Computed values

We ran PET-OMat-S (machine-learned potential) on ordered SnS₀.₂₅Se₀.₇₅ [Cmmm] and found that its atomic volume is 27.1 Å^3/atom.
We ran TASK on BiF₃ [Cmcm] and found that its strong-absorption edge at α = 10 × 10⁴ cm⁻¹ is 7.160 eV, its reflectance at 589 nm is 6.938 %, its optical constant n at 589 nm is 1.715, its k at 589 nm is 0.000, its optical constant n at 193 nm is 2.127 and its k at 193 nm is 0.000. Measurements on BiF3 (phase not stated) find a refractive index of 1.74 (at 589 nm).
We ran PBEsol on AgLaSb [P6₃/mmc] and found that its wavenumber of the lowest-lying optical phonon at the Brillouin zone centre (negative if imaginary) is 43.09 1/cm.
We ran HSEsol on TaO₂ [I4₁/a] (+3% shear, axes [110] and [001]) (remark: doubtful: the k-points may have missed a band edge, or a crossing of bands) and found that its theoretical min. direct gap is 1.494 eV. Experimentally, TaO2 (P42/mnm) has a band gap of 0.3 eV (film, spectroscopic ellipsometry).
We ran HSE06+D3(BJ) on C₈H₆S₂ [P2₁/c] (+2.4% shear, axes [001] and [010]) and found that its theoretical Eg is 3.40 eV.
When C₂₈H₁₄I₂N₄ [P1̄] is calculated with M06-SX, the theoretical Eg is 0.42 eV.
We ran MACE-MPA-0 (machine-learned potential) on Ni3Fe4 [I4/mmm] and found that its bulk elastic modulus is 179 GPa.
When Nb₂VCr₂N₅ [P1] (atomic ordering with Cm symmetry) is calculated with PBEsol, the net magnetic moment μ is 0.49 μ_B/atom.
We ran r2SCAN+D3(BJ) on La2Cu2PbSn [P-6m2] and found that its atomic volume is 25.0 Å^3/atom.
We ran PET-OMat-S (machine-learned potential) on Pb4SSe2Te [I-42m] (remark: without LO-TO splitting) and found that its highest Γ-point phonon frequency is 160 1/cm.
We ran HSE06 on ReTa₄Te₁₀ [Cm] (ε_biax = +2% in the (001) plane) and found that its theoretical Eg is 0.00 eV.
When ordered Mg₀.₇₅Zn₀.₂₅S₀.₂₅Te₀.₂₅Se₀.₅ [Amm2] is calculated with r2SCAN, the formation enthalpy is -1.17 eV atom⁻¹.